Computed values

| formula | space group | system | experimental value | functional | result |
|---|---|---|---|---|---|
| LiMnTiO4 | P4322 | - | - | r2SCAN, with HSE06's ε∞ | static ε_r 22.1 |
| laurionite-type lead hydroxyiodide | - | - | volume 21.56 Å³/atom (diffraction) | r2SCAN | average volume per atom 22.1 Å3/atom |
| Fe2CuGe2(101) surface | Pnma | - | - | r2SCAN | surface energy 1.35 J m⁻² |
| Na2Pt3Al9(110) surface | Cmcm | - | - | r2SCAN | surface energy 1.25 J m⁻² |
| BiCu3Mg2O6 | R-3c | - | - | HSE06 | calculated band-gap energy 1.09 eV |
| Zn2TiON2 | P63mc | - | - | r2SCAN | average volume per atom 11.9 Å3/atom |
| Sc2O2S | P63/mmc | - | volume 13.43 Å³/atom (diffraction) | r2SCAN | average volume per atom 13.5 Å3/atom |
| ilmenite-type zinc metagermanate | R-3 | - | - | HSE06 | ΔH_f -1.64 eV atom⁻¹ |
| LiNbO3-type lithium tantalate | - | - | - | the Bethe-Salpeter equation (on r2SCAN's bands) | BSE-calculated electron–hole binding energy of the lowest-lying spin-singlet exciton 0.714 eV; singlet–triplet energy gap ΔE_ST 179.2 meV; f_osc (first bright exciton, optimal polarization) 2.4 per nm³; total oscillator strength of the lowest bright exciton 1.62 per nm³; offset above S_1 of the lowest singlet exciton that is not optically dark 0.000 meV; energy offset ΔE of the lowest optically bright exciton from the lowest singlet state 171 meV |
| rock salt zirconium monoboride | Fm-3m | - | band gap 0 eV (cubic, a metal, no gap) | r2SCAN | calculated band-gap energy 0.00 eV |
| ordered In0.5Al0.5P | P-4m2 | - | - | r2SCAN with spin-orbit coupling | r²SCAN linear spin-splitting constant α_CBM 0.11 eV Å; Rashba-like share of the spin pattern at the bottom of the conduction band (r2SCAN meta-GGA) 0.00 %; valley splitting energy at the top of the valence band with the r2SCAN meta-GGA 0.000 meV |
| CuZn2AlS4 | I-42m | temperature: 300, carriers: electrons, doping: 19 | - | r2SCAN | second-best-axis μ_n at 300 K computed with AMSET 288 cm2/V·s; fraction of electron scattering due to polar phonons in the pure crystal at 300 K 94 %; polar optical phonon scattering rate of electrons in the pure crystal at 300 K 24.7 per ps; AMSET-calculated mobility at 300 K for an electron concentration of 10¹⁹ cm⁻³ 197 cm2/V·s; electrical conductivity σ calculated with AMSET for 10¹⁹ cm⁻³ electron doping at 300 K 315 S/cm; (S²σ)_max along the best-performing axis (n-type, T = 300 K, AMSET) 5.5 μW/(cm K²) |
| Ni2Co(PO4)2 | P21/c | - | - | r2SCAN+U | lowest optical phonon frequency at Γ 107 cm⁻¹ |
| ZnZrNb2O8 | P2 | - | - | HSE06, of the electrons alone, at long wavelengths | birefringence δ 0.134; refractive index n 2.168 |
| russellite bismuth tungstate | - | - | - | DD-RSH-CAM with spin-orbit coupling | calculated bandgap difference (lowest direct − fundamental, DD-RSH-CAM) 0.02 eV |
| ZnBeGe2N4 | Pc | temperature: 300 | - | r2SCAN | κ_L along the highest-κ direction at 300 K (r2SCAN, BTE) 45.23 W/(m K); r2SCAN-BTE orientationally averaged lattice thermal conductivity at 300 K in the isotopically pure limit 47.88 W/(m K); four-phonon (4ph) share of scattering among the phonons responsible for heat transport at 300 K from the Peierls–Boltzmann equation in r2SCAN 2.2 %; phonon mean free path at 50% cumulative lattice thermal conductivity at 300 K (BTE, r2SCAN) 231.1 nm; lattice thermal conductivity along the a axis at 300 K from the Boltzmann transport equation with r2SCAN 40.41 W/(m K); r2SCAN lattice thermal conductivity κ_L in the b direction at 300 K from the phonon Boltzmann equation 43.50 W/(m K) |
| TiV2Mo3B4 | Amm2 | - | - | isotropic Eliashberg theory in r2SCAN | r2SCAN-based isotropic Migdal–Eliashberg critical temperature corrected for spin-orbit interaction where applicable 0.0 K |
| ordered Sb2Te1.5Se1.5 | P21/m | - | - | r2SCAN+rVV10 | average volume per atom 30.7 Å3/atom |
| Ti4CO | I-4m2 | - | - | r2SCAN | ΔH_f -1.35 eV atom⁻¹ |
| Sr5In2Bi6(120) surface | Pbam | - | - | r2SCAN+rVV10 | surface energy 0.52 J m⁻² |
| ZnInGeAs3 | I-42d | - | - | r2SCAN | net magnetic moment μ 0.00 μB/atom |
| CuHg2AlTe4 | Pmn21 | - | - | Slack's formula on r2SCAN's elastic constants | κ_lat at 300 K from Slack's equation 0.9 W/(m K) |
| YTeS | Cmcm | - | - | r2SCAN+rVV10 | average volume per atom 29.0 Å3/atom |
| Sc5Ga2O2 | Imma | - | - | r2SCAN | r2SCAN resistivity of a square wire of width 8 nm at 300 K, including any spin-orbit correction 90.4 μΩ-cm; electron transport relaxation time τ_tr at 300 K (Drude model, r2SCAN, incl. any SOC correction) 11.1 fs; phonon contribution to the electrical resistivity at 77 K (Ziman formula) 20.92 μΩ-cm; ω_p (r2SCAN + SOC correction, if any) 1.87 eV; phonon-limited TCR at 300 K (r2SCAN, including any SOC correction) 0.370 % per K; maximum-to-minimum directional resistivity ratio from r2SCAN with any spin-orbit coupling correction 3.48 |